r2SCAN run on Y6Al5InO18 [Cm] finished: mean electronic relative permittivity = 3.623, long-wavelength refractive index (mean over directions) = 1.903
Stillinger-Weber (force field) run on Cd5S4Te [I-4m2] finished: volume = 26.5 Å³/atom
r2SCAN run on In3Al2P5 [I-4m2] finished: lattice constant a = 4.050 Å, lattice constant c = 28.70 Å, density = 3.904 g/cm³, mean distance to the nearest neighbour = 2.467 Å, shortest distance from In to its first shell of neighbours = 2.534 Å, longest distance from In to its first shell of neighbours = 2.544 Å
LDA run on Co2Al2Ge [P-3m1] (remark: doubtful: it includes the strain energy of another functional's geometry) finished: formation energy = -0.50 eV/atom
r2SCAN run on VP4 [C2/c], -0.8% (100) biaxial strain (remark: without LO-TO splitting) finished: highest zone-center phonon = 503 cm-1
r2SCAN run on ZrGeO4 [C2221] (remark: doubtful: it includes the strain energy of another functional's geometry) finished: formation energy = -2.57 eV/atom
SOGGA run on Sn3GeS4 [Pm] finished: hole mass (harmonic mean over directions) = 0.401 m_e
PBEsol run on NbIrCuPt [Pmmm] finished: lowest optical phonon at the zone centre (negative if imaginary) = 83.27 cm⁻¹
r²SCAN-L run on Sr2Ni2GaGe [P4mm] finished: volume = 22.4 Å³/atom
r2SCAN run on D019 WCo3, +3% (10-10) biaxial strain, out-of-plane dimension fixed finished: mean distance to the nearest neighbour = 2.512 Å, shortest distance from W to its first shell of neighbours = 2.543 Å, longest distance from W to its first shell of neighbours = 2.602 Å
DD-RSH-CAM run on CsLuS2 [P63/mmc] finished: theoretical band gap = 3.69 eV
r2SCAN run on PtNiB2 [Pmn21], on the lattice of CoNiB2 finished: electron-phonon coupling constant λ = 0.498, electrons' mean free path at 300 K = 5.454 nm
vdW-DF-cx run on Ti5Rh [P4/mmm] finished: theoretical band gap = 0.00 eV
PET-OMat-S (machine-learned potential) run on La2AgCu [Amm2] finished: shear modulus (Hill average) = 9.45 GPa, Young's modulus (Hill average) = 26.55 GPa, Poisson's ratio (Hill average) = 0.405, longitudinal speed of sound in a polycrystal = 2.921 km/s, transverse speed of sound in a polycrystal = 1.168 km/s, elastic Debye temperature = 131.4 K
r2SCAN run on PbSiAs2 [I-42d] (remark: doubtful: the gap is so narrow that the bands may be crossed or inverted) finished: theoretical smallest direct gap = 0.278 eV
HSE06 run on CsRbCd2Bi2 [P4mm] finished: density of states within about 0.2 eV of the Fermi level = 0.068 states/eV per atom
LDA run on ScZrRuIr [F-43m] (remark: without LO-TO splitting) finished: highest zone-center phonon = 266 cm-1
r²SCAN+D3(BJ) run on BaSrCd2O2S2 [P3m1] finished: hole mass (harmonic mean over directions) = 0.686 m_e
r2SCAN run on rock-salt SnTe [Fm-3m] finished: bulk modulus = 44 GPa [experiment: bulk modulus = 37.8 GPa (isotropic average of measured elastic constants)]
AM05 run on InAlB2Sb4 [Pmm2] finished: volume = 24.8 Å³/atom
PBEsol run on Pt5InGa [P4/mmm] (remark: doubtful) finished: resistivity from phonons at 300 K (in the basal plane) = 18.88 μΩ cm
PBEsol run on CsRbLa2O4 [P-6m2], +1.5% (0001) biaxial strain finished: volume = 20.3 Å³/atom
r2SCAN run on β-NaFeO2-type MgSiN2, uniaxial strain ε = +1.2% along [100] finished: lattice constant a = 5.335 Å, lattice constant b = 6.420 Å, lattice constant c = 4.980 Å, density = 3.131 g/cm³, mean distance to the nearest neighbour = 1.824 Å, shortest distance from N to its first shell of neighbours = 1.732 Å [experiment: MgSiN2 (Pna21): a = 5.271, b = 6.469, c = 4.984 Å (10 K, time-of-flight neutron powder diffraction, on the paper's own axes); unstrained MgSiN2 (Pna21): density = 3140 kg/m³ (ceramic, 300 K)]
SCAN+rVV10 run on CCl4 [I-42m] finished: formation energy = -0.32 eV/atom
PBEsol run on Ba3Ca2SnS6 [C2] (remark: without LO-TO splitting) finished: highest zone-center phonon = 252 cm-1
SCAN+rVV10 run on InB3Sb4 [R3m], at 10 GPa finished: density of states within about 0.2 eV of the Fermi level = 0.262 states/eV per atom
MACE-MPA-0 (machine-learned potential) run on NbCrN [P4/nmm], +1% uniaxial strain along [001] finished: energy relative to the unstrained cell = 0.658 meV/atom, uniaxial stress, positive in tension = 2.017 GPa
Stillinger-Weber (force field) run on Zn8Se5Te3 [P3m1] (remark: without LO-TO splitting) finished: highest zone-center phonon = 324 cm-1
r2SCAN run on Rb2PtP2 [Cmcm], at the lattice parameters of Cs2PtP2 finished: mean distance to the nearest neighbour = 2.740 Å, mean distance from the Rb site to its first shell of neighbours = 3.804 Å
r2SCAN run on PbSnSSe [R3m], at 1.5 GPa (remark: without LO-TO splitting) finished: highest zone-center phonon = 234 cm-1
PBEsol run on Cs3Au2I [Immm] finished: lowest optical phonon at the zone centre (negative if imaginary) = 24.90 cm⁻¹, mean electronic relative permittivity = 3.519, long-wavelength refractive index (mean over directions) = 1.876
HSEsol run on BaEu4La [P4/mmm] finished: volume = 48.4 Å³/atom